Sn2Si4C3Ge3 [Pmm2] (under biaxial strain of -2% in the (010) plane) was studied in r2SCAN, where its DOS near EF (about ±0.4 eV) equals 0.059 states/eV per atom, its energy difference ΔE with respect to the unstrained lattice equals 9.098 meV atom⁻¹ and its ⟨σ∥⟩ (tension positive) equals -4.165 GPa.
Within CHGNet 0.3.0 (machine-learned potential), CrRbTe2O8 [P-3] is found to have an atomic volume of 18.1 Å³/atom.
Within PBEsol, CoPd2PtTe6 [R-3] (at 1.5 GPa) is found to have an atomic volume of 21.9 Å³/atom.
AlPtLaO6 [P312] (under biaxial strain of -3% in the (10-10) plane) was studied in r2SCAN, where its calculated energy band gap equals 0.00 eV.
Within r2SCAN, barium iron molybdate [P4/mmm] (remark: doubtful) is found to have a calculated density of 6.567 g cm⁻³, a mean nearest-neighbor separation of 2.141 Å, a unit-cell parameter a of 5.744 Å, a c-axis lattice parameter of 4.004 Å and a mean distance d_avg of the 12 nearest atoms from the Ba site of 2.859 Å.
Pt5NiAs [P4/mmm] was studied in PET-OMat-S (machine-learned potential), where its G_Hill equals 61.39 GPa, its Young's modulus (Voigt–Reuss–Hill average) equals 166.9 GPa, its Γ-point frequency of the computational cell's topmost phonon branch equals 232.7 1/cm, its ν (Hill average) equals 0.359, its polycrystalline longitudinal elastic wave velocity vl equals 4.095 km/s and its polycrystalline shear wave velocity equals 1.918 km/s.
Within MACE-MPA-0 (machine-learned potential), Hg2Mg4SeTe5 [Cm] is found to have an atomic volume of 34.2 Å³/atom.
titanium nitride bromide [R-3m] (under biaxial strain of +0.75% in the (0001) plane) was studied in r²SCAN+rVV10, where its reciprocal of the direction-averaged inverse hole effective mass equals 1.220 m₀.
CuBaSO [Pmmm] (uniaxial strain ∥ [001]: +0.75%) was studied in PBEsol, where its DOS near EF (about ±0.2 eV) equals 0.418 states/eV per atom and its average vF equals 4.302 10⁵ m/s.
Within PBEsol, CuInS2 [P1] (remark: doubtful: it relaxed to a cell whose proportions differ from the given one's by over 8%) is found to have an atomic volume of 20.8 Å³/atom. When CuInS2 (I-42d) is measured, the volume is 21.22 Å³/atom (diffraction).
Within r2SCAN, NaHg2LaP2 [P-3m1] is found to have a DOS near EF (about ±0.2 eV) of 0.295 states/eV per atom.
calcium selenite [P21/c] (under biaxial strain of -0.75% in the (010) plane) was studied in MACE-MPA-0 (machine-learned potential), where its atomic volume equals 14.9 Å³/atom.
InBi2O4F [C2/m] (under biaxial strain of +0.8% in the (001) plane) was studied in GLLB-SC, where its calculated energy band gap equals 4.01 eV.
Within MS1, carbon disulfide [Cmce] (under 1.5 GPa) (remark: doubtful) is found to have a reciprocal of the direction-averaged inverse hole effective mass of 1.115 m₀.
AlYCl6 [C2] was studied in rev-vdW-DF2, where its atomic volume equals 25.8 Å³/atom.
Within LDA, lead(II,IV) oxide [Pbam] (remark: doubtful: it includes the strain energy of another functional's geometry) is found to have a ΔEf of -1.26 eV/atom. Experimentally, Pb3O4 (P42/mbc) has a formation enthalpy of -176 kcal/mol (298 K).
SnCoMg2 [P63/mmc] (under biaxial strain of +0.5% in the (0001) plane) was studied in r2SCAN, where its DOS near EF (about ±0.2 eV) equals 0.573 states/eV per atom, its energy difference ΔE with respect to the unstrained lattice equals 0.762 meV atom⁻¹ and its ⟨σ∥⟩ (tension positive) equals 1.113 GPa.
Within HSE06+D3(BJ), C6H16Cu2N2O12 [P-1] is found to have a calculated energy band gap of 0.74 eV.
Ga2Zn2YCa [P-3m1] was studied in r²SCAN-L, where its DOS near EF (about ±0.2 eV) equals 0.402 states/eV per atom.
Within PET-MAD-S 1.6+D3(BJ) (machine-learned potential), BiSF [P63mc] (in the BiSeF lattice) is found to have an elastic constant C44 of 7.33 GPa, a ν (Hill average) of 0.243, a polycrystalline longitudinal elastic wave velocity vl of 2.341 km/s, a polycrystalline shear wave velocity of 1.363 km/s and a θD^el of 157.3 K.
CrAl2Mo2C5 [R3m] was studied in r2SCAN, where its DOS near EF (about ±0.2 eV) equals 0.459 states/eV per atom, its degree of spin polarisation around EF equals 16.59 % and its largest on-site spin moment equals 2.100 μ_B.
CrBiTe2 [R-3m] (at 4.5 GPa) was studied in r2SCAN, where its atomic volume equals 27.6 Å³/atom.
Within HSE06, Pb2RuCaO6 [R-3] (+4.5% [1-100] uniaxial strain, lateral dimensions fixed) is found to have a magnetic moment per atom of 0.20 μB per atom.
Within HSE06+BSE, molybdenum diselenide [P-6m2] (under 1.5 GPa) is found to have a median photon energy of the optical transitions of 3.730 eV.
Within HSE06, HfRu5Si4 [P4/mmm] is found to have a calculated energy band gap of 0.00 eV.
Within r2SCAN, Sn4Pb4SeTe7 [R3m] is found to have a unit-cell parameter a of 4.531 Å, a c-axis lattice parameter of 88.81 Å, a calculated density of 7.182 g cm⁻³, a mean nearest-neighbor separation of 3.171 Å, a min. Sn–1NN distance of 3.162 Å and a largest Sn–ligand distance in the first coordination shell of 3.216 Å.
MnLiNa2H6 [P-3m1] was studied in HSE06, where its ΔEf equals -0.16 eV/atom.
Within HSE06, In3P2As [P-4m2] (P-4m2 order with 22% unlike pairs) is found to have an energy per atom referenced to the P-4m2-ordered phase with 44% unlike pairs of -0.497 meV atom⁻¹.
Within HSE06, lead molybdate [I41/amd] (in the BaMoO4 lattice) is found to have a calculated energy band gap of 4.72 eV.
alpha-Ga2O3 [R-3c] (-2.4% biaxial strain in the (10-10) plane) was studied in r2SCAN, where its calculated direct band gap equals 3.912 eV. As measured, unstrained Ga2O3 (α (corundum), R-3c) has a smallest direct gap of 5.3 eV.
Within r²SCAN+SOC, V2NbSi [Ama2] (under biaxial strain of -0.5% in the (100) plane) is found to have an atomic volume of 14.0 Å³/atom.
CH3SiNO [Pnma] was studied in r²SCAN+D4, where its atomic volume equals 12.3 Å³/atom.